Calculated properties

- LaBiScAlO$_6$ (space group I$\bar{4}$): PBE0 (remark: doubtful: it includes the strain energy of another functional's geometry) energy of mixing from La2ScAlO6 and Bi2ScAlO6 in the I4/m structure -3.852 meV/atom
- zircon (ZrSiO$_4$): MACE-MPA-0 (machine-learned potential) volume 11 Å³/atom; vs expt.: volume = 10.94 Å³/atom (diffraction)
- gallium tantalate (space group I4$_1$/amd): HSE06@PBE calculated smallest direct gap 5.737 eV
- A15 Nb3Pb (space group Pm-3n), In substituting for Pb, 12.5% In: DFT (PBE) lattice constant a 5.362 Å, mean distance from the doped site to its 12 nearest neighbours 2.975 Å, change in volume per atom -0.330 %